Crystal	Symmetry	Case	Method	Remark	Result	experimental value
fluorite-type SiO2	Fm-3m	-	BKS (force field)	-	cell volume per atom 6.8 Å³ per atom	SiO2 (P3121): volume = 12.56 Å³/atom (diffraction)
PbBi2Se4	-	freestanding sheet, +1% uniaxial strain in its plane, at right angles to a shortest lattice vector	WC	-	conduction-band effective mass 0.11 m0	-
GeBiInS4	-	freestanding sheet	HSEsol	doubtful	electron affinity χ 5.70 eV	-
monoclinic AuAg7InPb	Pm	-	MACE-MPA-0 (machine-learned potential)	-	bulk elastic modulus 62 GPa	-